DFT results

| Formula | Space group | System | expt. | Method | Remark | Result |
|---|---|---|---|---|---|---|
| BiSbO4 | Cmmm, orthorhombic | ε_[010] = +1.6%, uniaxial | unstrained BiSbO4 (C2/c): highest zone-centre phonon 783 cm⁻¹ (powder, Raman) | GGA-PBE | without LO-TO splitting | ω_max(Γ) 662 cm⁻¹ |
| AuSbTe2 | P3m1 | - | - | GGA-PBE | - | average DOS within approximately ±0.2 eV of the Fermi level 0.329 states/eV per atom |